Compound	Symmetry	Case	observed	Functional	Remark	Result
orthorhombic PtPdSi₂	Pmc2₁, #26	-	-	PBE	without LO-TO splitting	highest zone-center phonon frequency 378 cm-1
Ru11Rh	Amm2	neutral H interstitial, 36-atom cell, Ru-rich	-	MACE-MPA-0 (machine-learned potential)	-	formation energy 0.3 eV
rock-salt ScBi	Fm-3m	-	-	vdW-DF-cx	-	volume 26 Å³/atom
orthorhombic MnCoPdNi	Pmm2, #25	-	-	MACE-MPA-0 (machine-learned potential)	-	shear modulus (Hill average) 74.31 GPa; Young's modulus (Hill average) 193.5 GPa; Poisson's ratio (Hill average) 0.302; longitudinal speed of sound in a polycrystal 5.403 km/s; transverse speed of sound in a polycrystal 2.878 km/s; elastic Debye temperature 408.1 K
hexagonal Y₃CdGaS₇	P6₃, #173	-	-	PBEsol	doubtful	hole mass (harmonic mean over directions) 0.780 m_e
NaScO2	R-3m	under +4.5% of biaxial strain in the (0001) plane	unstrained NaScO2 (R-3m): a = 3.166, c = 16.27 Å (diffraction)	PBEsol	-	lattice constant a 3.292 Å; lattice constant c 15.89 Å
monoclinic Ag₃Cu₃Sn₂	Pm, #6	-	-	PET-OMAD-S (machine-learned potential)	-	formation energy 0.0 eV/atom
orthorhombic CoNi₃Si₈	Cmmm, #65	neutral Si_Ni (site 1 of 2), 24-site supercell, all Δμ = 0 relative to the elemental phases	-	LDA	doubtful: it includes the strain energy of another functional's geometry	formation energy 2.8 eV